Within PBE0@PBE, Os2Ge3 (space group P-4c2) is found to have a theoretical electronic band gap of 2.02 eV.

cubic YNbFe₄ (space group F4̄3m, No. 216) was studied in DFT-LDA, where its theoretical electronic band gap equals 0.00 eV.

Within HSE06@PBE, orthorhombic HfSnSi₂O₈ (space group Pmmm, No. 47) is found to have a theoretical electronic band gap of 3.89 eV.

A freestanding sheet of InSbSe₂Te was studied in DFT (PBE), where its theoretical electronic band gap equals 0.62 eV.

Within revPBE, ThCr2Si2-type BaRu₂As₂ is found to have a theoretical electronic band gap of 0.00 eV. When it is measured, the band gap is 0 eV (metallic, no gap).

Within GW (G0W0 from PBE), α-cristobalite SiO₂ (applied [110]–[001] shear of +2.25%) is found to have a theoretical electronic band gap of 8.71 eV. Experimentally, unstrained SiO2 (phase not stated) has a band gap of 9.0 eV (indirect).

Within PBEsol0, Si3H (space group P-3m1) is found to have a theoretical electronic band gap of 2.22 eV.

Within HSE06@PBE, monoclinic AlInGa₆P₂As₆ (space group Cm, No. 8) (applied [100]–[010] shear of +2.25%) is found to have a theoretical electronic band gap of 1.41 eV.

Within r²SCAN+D4, Ag2SiTeO6 (space group R3) (+3.6% biaxial strain in the (0001) plane) is found to have a theoretical electronic band gap of 0.39 eV.

Within r2SCAN meta-GGA, orthorhombic Sr₂InVS₆ (space group Pmm2, No. 25) is found to have a theoretical electronic band gap of 0.18 eV.

A freestanding sheet of TaTeSe (at the lattice parameters of MoTeSe) was studied in DFT-LDA, where its theoretical electronic band gap equals 0.00 eV.

Within WC, tetragonal CsKBrI (space group P4mm, No. 99) (biaxially strained by +1% in the (100) plane) is found to have a theoretical electronic band gap of 4.02 eV.